First-principles data

According to PBE0@PBE, Ga$_{2}$AlN$_{3}$ (P3m1, no. 156) (uniaxial [0001] strain of +2.4%) has a computed band gap of 4.06 eV. Measurements on Ga2AlN3 (alloy, P63mc) find a band gap of 4.09 eV (film, photoluminescence peak).